Simulation summary

Within r2SCAN+rVV10, BiAg2TeI3 (Cm) is found to have a theoretical band gap of 1.5 eV.
Pb2Zr5C3 (R-3m) was studied in r²SCAN, where its G equals 89 GPa and its elastic modulus (E) equals 220 GPa.
Within rev-vdW-DF2, La2GeI2 (R-3m) is found to have a magnetic moment of 0.0 Bohr magnetons per atom.
AlKSiO4 (P31c) was studied in HSE06, where its magnetic moment equals 0.0 Bohr magnetons per atom.
Within PBEsol+DMFT at 600 K with a fixed double counting, CrFe2GaGe2 (Cmmm) is found to have a percentage of magnetic-ion-derived states at the poorer edge of the DMFT gap E_g, reported as 0 if E_g is zero or set by a wide band of 0.0 %.
Cd3Au4Tb (Im-3m) was studied in r²SCAN (remark: 4f moments left out), where its magnetic moment equals 0.0 Bohr magnetons per atom.
Within r²SCAN, CrZnAsSe (P3m1) is found to have a volume per atom of 20 Å3/atom.
FeHfNaH6 (F-43m) (no spin) was studied in PBE, where its ΔE_f equals -0.2 eV atom⁻¹.
Ni3V2 (Immm) was studied in r²SCAN, where its G equals 94 GPa and its elastic modulus (E) equals 247 GPa.
MgNa2SiO4 (Pc) was studied in r²SCAN, where its crystal density equals 2.68 g/cm³, its formation energy with respect to competing phases equals -9 meV/atom and its E_coh per atom equals 5.16 eV atom⁻¹.
Heusler InPd2Sc (Fm-3m) was studied in PBE, where its crystal density equals 8.66 g/cm³, its E_coh per atom equals 4.29 eV atom⁻¹ and its density of states at the Fermi energy equals 0.52 per eV per atom.
Within r2SCAN+rVV10, Tc2AcKO6 (P4/mmm) is found to have a ΔE_f of -2.4 eV atom⁻¹.
CuLi4OF4 (P4/nmm) was studied in r²SCAN, where its crystal density equals 3.63 g/cm³ and its E_coh per atom equals 4.30 eV atom⁻¹.
AgScSe2 (R-3m) was studied in r2SCAN+rVV10, where its ΔE_f equals -1.2 eV atom⁻¹.
Fe2K3Cl9 (C2) was studied in r2SCAN+U+rVV10, where its maximum atomic magnetic moment μ_max equals 3.97 μB, its magnetization equals 0.00 T and its magnetic energy difference ΔE = E_other − E_FM (lowest-energy other order) equals -60.3 meV per magnetic atom.
Within r²SCAN, MnSm3PO3Te (P4/nmm) (remark: 4f moments left out) is found to have a maximum atomic magnetic moment μ_max of 3.65 μB, a magnetization of 0.00 T and a magnetic energy difference ΔE = E_other − E_FM (lowest-energy other order) of -499 meV per magnetic atom.
Mg4Cs2SiSb2 (I4/mmm) was studied in r²SCAN, where its ΔE_f equals -0.5 eV atom⁻¹.
Co2MnTaAs2 (I-42d) was studied in PBE, where its volume per atom equals 15 Å3/atom.
Hg2Cs2O3 (Imm2) was studied in r²SCAN, where its crystal density equals 5.67 g/cm³, its formation energy with respect to competing phases equals 65 meV/atom and its E_coh per atom equals 2.42 eV atom⁻¹.
Within r2SCAN+rVV10, gold(V) fluoride (C2/c) is found to have a volume per atom of 13 Å3/atom. In the lab, AuF5 (Pnma) shows a volume of 14.22 Å³/atom (diffraction).
CoNi2CaO6 (C2/m) was studied in r²SCAN, where its ΔE_f equals -1.6 eV atom⁻¹.
Within HSE06, CuBa2RbC6 (P-6m2) is found to have a ΔE_f of 0.3 eV atom⁻¹.
InBaS2Cl (Pmc2_1) was studied in PBEsol, harmonic, where its lowest Γ-point optical phonon frequency (PBEsol, negative if imaginary) equals 52 1/cm, its highest Γ-point phonon frequency without LO-TO splitting (PBEsol) equals 330 1/cm, its lowest cell-doubling zone-boundary phonon frequency from PBEsol (imaginary frequencies given as negative) equals 31 1/cm, its PBEsol frequency of the most unstable phonon mode (negative, or 0 if no mode is unstable) equals 0 1/cm, its maximum phonon frequency (PBEsol) equals 351 1/cm and its PBEsol mean phonon frequency ⟨ω⟩ equals 158 1/cm.
Within PBE, PtLa (Fm-3m) is found to have a ΔE_f of -1.1 eV atom⁻¹. In the lab, PtLa (Cmcm) shows a formation enthalpy of -1.03 eV/atom (298 K, high temperature calorimetry).
NiU2P (Pnma) was studied in r²SCAN, where its magnetic moment equals 0.0 Bohr magnetons per atom.
Within r²SCAN, Pt3LiNa2 (P6_3/mmc) is found to have a ΔE_f of -0.5 eV atom⁻¹.
lithium beryllium phosphate (I-4) was studied in HSE06, where its theoretical E_g^dir equals 9.02 eV, its crystal density equals 2.68 g/cm³ and its formation energy with respect to competing phases equals 12 meV/atom.
PbFeO4B (Pnma) was studied in HSE06, where its theoretical band gap equals 3.6 eV.
Within r²SCAN, GaCuPt (Imm2) is found to have a G of 42.9 GPa and an elastic modulus (E) of 119 GPa.
Within r²SCAN, CoFe3YB4 (P2_1/m) is found to have a ΔE_f of -0.3 eV atom⁻¹.
Within PBE, NbAuCs2Se4 (Fddd) is found to have a magnetic moment of 0.0 Bohr magnetons per atom.
Within PBEsol, PrSeS (P2_1/c) (remark: 4f moments left out) is found to have a magnetic moment of 0.0 Bohr magnetons per atom.